Computed values

compound; space group; expt.; method; shear modulus [GPa]; Young's modulus [GPa]
Ir2NbTi; P4/mmm; -; r²SCAN; 113; 295
S4Sn3Sr; Pm; -; r²SCAN; 22; 55
CsS4; Pbcm; -; r2SCAN+rVV10; 7; 18
GeMnPd; P-62m; -; r²SCAN; 36; 97
LaN2U; R-3m; -; r²SCAN; 80; 205
matlockite-type CaClF; -; -; r²SCAN; 30; 75
MgSeTeZn; R3m; -; r2SCAN+rVV10; 20; 53
FeMnO5P; Pnma; -; r²SCAN; 41; 112
HgO3Te; P-1; -; r²SCAN; 17; 42
CaCu2Mg2; C2/m; -; r²SCAN; 22; 57
CaGeO5Zr; P-1; -; r²SCAN; 59; 150
B2 AlNi; -; shear modulus 70 GPa (single crystal, aggregate average of measured single-crystal constants), Young's modulus 195 GPa (single crystal, scanning acoustic microscopy and depth-sensing indentation); r²SCAN; 84; 218
BPb2Rh6; Fm-3m; -; r²SCAN; 88; 230
Mg2V2O7; C2/m; -; r²SCAN; 45.1; 119
MgO3Si ilmenite; -; "shear modulus 132 GPa (ilmenite, 298 K, Voigt-Reuss-Hill average); MgO3Si (phase not stated): Young's modulus 90 GPa (ceramic)"; r²SCAN; 134; 333
BaAlO(BO3); P-6; -; r2SCAN+rVV10; 44; 119